When Ni2In3 (P-3m1) is calculated with DFT (PBE), the density of states N(E) averaged over approximately EF ± 0.2 eV is 0.344 states/eV per atom, the directionally averaged bare plasma frequency is 4.995 eV, the ħω_p,ab is 5.346 eV, the intraband plasma frequency ωp (E ∥ c) is 4.207 eV, the ρ × λ (directional average) is 14.63 10⁻¹⁶ Ω m² and the resistivity–mean free path product in the basal plane is 13.00 10⁻¹⁶ Ω m².

When ordered Si0.5Ge0.5 (P6_3/mmc) is calculated with DFT (PBEsol), the crystallographic density Dx is 4.727 g/cm3, the average distance from each atom to its closest neighbor is 2.606 Å, the cell parameter a is 3.731 Å, the unit-cell edge length c is 5.869 Å and the min. NN distance for Si is 2.606 Å.

When SnPbO3 (Fd-3m) is measured, the band gap is 2.8 eV (powder, UV-vis diffuse reflectance). We ran revPBE on SnPbO3 (P4mm) and found that its calculated minimum direct energy gap is 2.154 eV.

When L12 Pt3Ti is calculated with DFT (PBE) (remark: doubtful: the k-mesh, or the interpolation on it, may be too coarse), the density of states N(E) averaged over approximately EF ± 0.2 eV is 0.332 states/eV per atom.

We ran optB88-vdW on Cd3HgTe4 (Pm) (-1.5% uniaxial strain along [010]) and found that its energy difference ΔE with respect to the unstrained lattice is 0.818 meV atom⁻¹ and its uniaxial stress σ (positive in tension) is -0.473 GPa.

When W2CoTlO8 (P1) is calculated with PBE+U, the maximum local spin moment is 3.170 μ_B.

When PtNiSi2 (Pmn21) (+1.5% uniaxial strain along [010]) is calculated with DFT (PBE), the volume is 14 Å³ per atom.

When MnSrP2 (P4/nmm) is calculated with DFT (PBEsol) (remark: not the ground state), the net magnetization is 0.0 Bohr magnetons per atom.

When In2CdTe4 (I-4) is measured, the volume is 34.10 Å³/atom (diffraction). We ran MACE-MPA-0 (machine-learned potential) on defect chalcopyrite In2CdTe4 (I-4) and found that its volume is 37 Å³ per atom.

Experimentally, unstrained Ag2S (P21/c) has a volume of 18.95 Å³/atom (diffraction). We ran PET-MAD-S 1.6 (machine-learned potential) on Ag2S (Cmcm) (-0.8% biaxial strain in the (001) plane) and found that its volume is 20 Å³ per atom.

When Ga2S3 (Cc) is measured, the highest zone-centre phonon is 407 cm⁻¹ (powder, Raman scattering). When Ga2S3 (R-3c) is calculated with CHGNet 0.3.0 (machine-learned potential) (remark: without LO-TO splitting), the highest-frequency Γ mode without LO–TO splitting is 297 cm^-1.

We ran RPBE on SnHfO4 (Cmmm) (remark: doubtful: it includes the strain energy of another functional's geometry) and found that its E_f is -2.3 eV per atom.

We ran DFT (PBEsol) on MgCuS2 (P-4m2) and found that its density of states N(E) averaged over approximately EF ± 0.2 eV is 0.801 states/eV per atom and its average vF is 2.547 10⁵ m/s.

When CrAg4NaO4 (Pmmn) is calculated with PBE+U, the maximum local spin moment is 2.890 μ_B.

We ran PET-OMAD-S (machine-learned potential) on half-Heusler PtTiGe (uniaxial strain ε = +1.6% along [001]) and found that its energy difference ΔE with respect to the unstrained lattice is 1.432 meV atom⁻¹ and its uniaxial stress σ (positive in tension) is 1.701 GPa.

We ran DFT (PBE) on ordered In0.2Ga0.2Al0.6N (R3m) (-1% equibiaxial strain in (0001)) and found that its electron effective mass m* is 0.23 m0.

When In0.5Al0.5N (alloy, wurtzite, P63mc) is measured, the optical gap is 2.56 eV (film, sputtered on sapphire, degenerate n-type 10^20-10^21 cm-3, Burstein-Moss shifted). We ran DFT (r2SCAN) on ordered In0.5Al0.5N (P3m1) and found that its calculated minimum direct energy gap is 0.967 eV.

When W2MoN3 (R32) (R32 order with 58% unlike pairs) is calculated with MACE-MPA-0 (machine-learned potential), the bulk modulus is 460 GPa.

When rock-salt InN (Fm-3m) (+0.75% biaxial strain in the (001) plane) is calculated with RPBE (remark: doubtful), the density of states N(E) averaged over approximately EF ± 0.2 eV is 0.021 states/eV per atom.

When LiInO (P4/mmm) (+4.5% equibiaxial strain in (110)) is calculated with PET-OMAD-S (machine-learned potential), the energy difference ΔE with respect to the unstrained lattice is 20.96 meV atom⁻¹ and the average in-plane stress (tensile positive) is 5.155 GPa.

We ran MACE-MPA-0 (machine-learned potential) on Al5PtCo2Ru2 (P4mm) (uniaxial strain ε = +1.2% along [001]) and found that its energy difference ΔE with respect to the unstrained lattice is 1.287 meV atom⁻¹ and its uniaxial stress σ (positive in tension) is 2.575 GPa.

Measurements on BiSe (Fm-3m) find a volume of 26.87 Å³/atom (diffraction). When BiSe (P6_3/mmc) is calculated with GFN1-xTB (tight binding), the volume is 24 Å³ per atom.

We ran PBEsol+U on MnSe (R-3m) (+1% equibiaxial strain in (0001)) and found that its maximum local spin moment is 4.495 μ_B.

When Mo0.25W0.75S2 (alloy, P63/mmc) is measured, the optical gap is 1.9 eV (1 layer, reflectance contrast at room temperature). When W3MoS8 (P-6m2) is calculated with HSE06@PBE, the calculated Eg is 1.4 eV.

When ordered W0.25Mo0.75S2 (Imm2) (-0.8% equibiaxial strain in (010)) is calculated with GFN1-xTB (tight binding) (remark: doubtful: it relaxed to a cell whose proportions differ from the given one's by over 8%), the reciprocal of the direction-averaged inverse hole effective mass is 0.997 m0, the energy difference ΔE with respect to the unstrained lattice is 1.413 meV atom⁻¹ and the average in-plane stress (tensile positive) is -1.637 GPa.

When a two-dimensional structure of CdSeMoO6 (strained -1.5% along both in-plane axes) is calculated with DFT (PBEsol), the E_vac − E_CBM is 5.1 eV.

We ran Tersoff (force field) on Si3C5 (P-43m) (-1.5% equibiaxial strain in (001)) (remark: without LO-TO splitting) and found that its highest-frequency Γ mode without LO–TO splitting is 2280 cm^-1.

We ran HSE06@PBE on Pb2BiNbO6 (Pmm2) and found that its calculated minimum direct energy gap is 2.624 eV.

We ran DFT (PBEsol) on Nb2TaK3O9 (Cmmm) (+1% [010] uniaxial strain, lateral dimensions fixed) and found that its average distance from each atom to its closest neighbor is 2.163 Å, its minimum first-shell coordination distance d_min of Nb is 1.994 Å and its largest Nb–ligand distance in the first coordination shell is 2.004 Å.

When ordered Ba0.5Ca0.5F2 (P4/mmm) (+3% equibiaxial strain in (001), other strain components zero) is calculated with PW91, the calculated Eg is 6.2 eV.

When NbGaSr3O7 (I4mm) (+1% equibiaxial strain in (001)) is calculated with MACE-MPA-0 (machine-learned potential), the energy difference ΔE with respect to the unstrained lattice is 1.547 meV atom⁻¹ and the average in-plane stress (tensile positive) is 1.720 GPa.

When MoW2Si6 (C222) (-1% equibiaxial strain in (001)) is calculated with rev-vdW-DF2, the energy difference ΔE with respect to the unstrained lattice is 3.655 meV atom⁻¹ and the average in-plane stress (tensile positive) is -4.323 GPa.